[HSE06 hybrid DFT] orthorhombic Al4SiCN4 (Cmc21): calculated band gap = 4.59 eV
[HSE06 hybrid DFT] K2CaTe2 (I41/acd): calculated band gap = 3.13 eV
[HSE06 hybrid DFT] schiavinatoite (NbBO4): calculated band gap = 4.24 eV
[HSE06 hybrid DFT] double perovskite Sr2AlSbO6: calculated band gap = 4.13 eV
[an optimally tuned hybrid] tetragonal V2O5 (P4): calculated band gap = 2.74 eV; vs experimental value: V2O5 (orthorhombic layered (Pmmn)): optical gap 2.38 eV (optical reflectance)
[HSE06 hybrid DFT] LaScN2 (R-3m): calculated band gap = 0.80 eV
[HSE06 hybrid DFT] monoclinic InI3 (C2/m): calculated band gap = 2.47 eV; vs experimental value: InI3 (P21/c): band gap 2.71 eV (powder, diffuse reflectance)
[r2SCAN+U] Na2LiMnF5 (Ima2): calculated band gap = 3.86 eV